ScNi (space group Pnma) | DFT-PBE | ρ<sub>calc</sub> 5.18 g cm⁻³ | energy above the lowest-energy combination of other phases 11 meV atom⁻¹ | cohesive energy 4.94 eV per atom | D(E<sub>F</sub>) 0.76 per eV per atom
europium ytterbium arsenide (EuYbAs) (space group No. 160) | DFT-r2SCAN | maximum local moment m<sub>max</sub> 6.93 μB | μ_0M_s 0.91 T | Fermi-level spin polarization magnitude 90 % | magnetic energy difference ΔE = E<sub>other</sub> − E<sub>FM</sub> (lowest-energy other order) 14 meV per magnetic atom
sodium telluride (Na<sub>2</sub>Te<sub>7</sub>) (space group No. 148) | r2SCAN+rVV10 | E<sub>form</sub> -0.26 eV per atom
rhodium telluride (RhTe<sub>3</sub>) (space group No. 58) | r2SCAN+rVV10 | volume 25.8 A^3/atom
Na2MgBeN2 (space group Cmc21) | DFT-PBE | volume 14.4 A^3/atom
tin molybdenum oxide (Sn<sub>2</sub>Mo<sub>3</sub>O<sub>8</sub>) (space group No. 160) | r2SCAN+rVV10 | ρ<sub>calc</sub> 5.66 g cm⁻³ | cohesive energy 5.59 eV per atom
ScVCrSn intermetallic (space group No. 216) | r2SCAN+rVV10 | total magnetic moment per atom 0.00 μ_B/atom
Mn2TlSbTe (space group Cmcm) | DFT-r2SCAN | current spin polarization along the optimal direction 0.0 % | maximum altermagnetic spin splitting 0.00 eV | mean altermagnetic band splitting 0.000 eV | E(lowest non-altermagnetic order) − E(lowest altermagnetic order) -72.6 meV per magnetic atom
CsBaSb (space group Pnma) | DFT-r2SCAN | total magnetic moment per atom 0.00 μ_B/atom
Na<sub>2</sub>AgSbS<sub>4</sub> (space group No. 111) | DFT-r2SCAN | total magnetic moment per atom 0.00 μ_B/atom
Li3AuC4 (space group R-3m) | DFT-r2SCAN | volume 13.7 A^3/atom
M'-type dysprosium tantalate | DFT-r2SCAN | volume 12.2 A^3/atom [measured: volume = 12.36 Å³/atom (diffraction)]
cesium gold arsenide (Cs<sub>3</sub>Au<sub>3</sub>As<sub>2</sub>) (space group No. 166) | DFT-PBE | volume 35.5 A^3/atom
Li2Zn(CO3)2 (space group P-1) | r2SCAN+rVV10 | theoretical energy band gap 4.81 eV
MnCr2O6 (space group P21/c) | r2SCAN+U | maximum local moment m<sub>max</sub> 2.67 μB | μ_0M_s 0.96 T | Fermi-level spin polarization magnitude 100 % | magnetic energy difference ΔE = E<sub>other</sub> − E<sub>FM</sub> (lowest-energy other order) 13 meV per magnetic atom
V6GaSi (space group Pm-3) | DFT-PBE | maximum local moment m<sub>max</sub> 0.12 μB | μ_0M_s 0.12 T | Fermi-level spin polarization magnitude 5 % | magnetic energy difference ΔE = E<sub>other</sub> − E<sub>FM</sub> (lowest-energy other order) 1 meV per magnetic atom
Fe<sub>2</sub>OF<sub>4</sub>·4H<sub>2</sub>O (space group No. 71) | r2SCAN+U+rVV10 | volume 10.1 A^3/atom
beryllium tin fluoride (BeSnF<sub>4</sub>) (space group No. 11) | HSE06+D3 | theoretical min. direct gap 5.93 eV | ρ<sub>calc</sub> 3.94 g cm⁻³ | energy above the lowest-energy combination of other phases 0 meV atom⁻¹
CaV2O4 (space group Fddd) | r2SCAN+U | E<sub>form</sub> -2.73 eV per atom
ThIn intermetallic (space group No. 57) | DFT-r2SCAN | ρ<sub>calc</sub> 9.76 g cm⁻³ | energy above the lowest-energy combination of other phases -17 meV atom⁻¹ | cohesive energy 4.59 eV per atom | D(E<sub>F</sub>) 0.82 per eV per atom
BaTeO3 (space group P21/m) | PBE0 | volume 18.8 A^3/atom [measured: volume = 18.76 Å³/atom (diffraction)]
Ca5In2Te3Cl10 (space group R-3m) | DFT-HSE06 | theoretical energy band gap 0.00 eV
iron beryllium phosphide (Fe<sub>4</sub>BeP) (space group No. 164) | DFT-r2SCAN | E<sub>form</sub> -0.08 eV per atom
lithium cobalt iodide (Li<sub>10</sub>Co<sub>5</sub>I<sub>24</sub>) (space group No. 2) | r2SCAN+rVV10 (remark: the magnetic order is undecided) | maximum local moment m<sub>max</sub> 2.51 μB | μ_0M_s 0.03 T
Th2ReOs3 (space group P63/mmc) | DFT-r2SCAN | ρ<sub>calc</sub> 17.65 g cm⁻³ | energy above the lowest-energy combination of other phases 23 meV atom⁻¹ | cohesive energy 7.53 eV per atom | D(E<sub>F</sub>) 0.98 per eV per atom
SrIr<sub>3</sub>Ga<sub>2</sub> intermetallic (space group No. 191) | DFT-r2SCAN | volume 17.7 A^3/atom
lanthanum copper chloride (LaCuCl<sub>4</sub>) (space group No. 88) | DFT-HSE06 | theoretical energy band gap 4.01 eV
thallium manganese chromium chloride (TlMnCrCl<sub>6</sub>) (space group No. 216) | DFT-r2SCAN | E<sub>form</sub> -1.40 eV per atom
HSi2O3Br (space group P1) | DFT-HSE06 | theoretical energy band gap 7.19 eV
mercurous chloride (space group No. 33) | r2SCAN+rVV10 | theoretical energy band gap 2.95 eV [measured: HgCl (I4/mmm): band gap = 3.5 eV]
strontium cobalt iron oxide (SrCoFeO<sub>4</sub>) (space group No. 9) | DFT-r2SCAN | maximum local moment m<sub>max</sub> 3.42 μB | μ_0M_s 0.12 T | magnetic energy difference ΔE = E<sub>other</sub> − E<sub>FM</sub> (lowest-energy other order) -398 meV per magnetic atom
Li<sub>2</sub>BaMg(PO<sub>4</sub>)<sub>2</sub> (space group No. 147) | DFT-r2SCAN | theoretical energy band gap 6.81 eV